{"formula": "orthorhombic KCNS", "sg": "Pbcm", "xc": "r²SCAN", "volume [Å³ per atom]": 21, "experiment": "volume = 20.93 Å³/atom (diffraction)"}
{"formula": "orthorhombic ordered AuBr0.75Cl0.25", "sg": "Imm2", "xc": "GGA-PBEsol", "volume [Å³ per atom]": 27}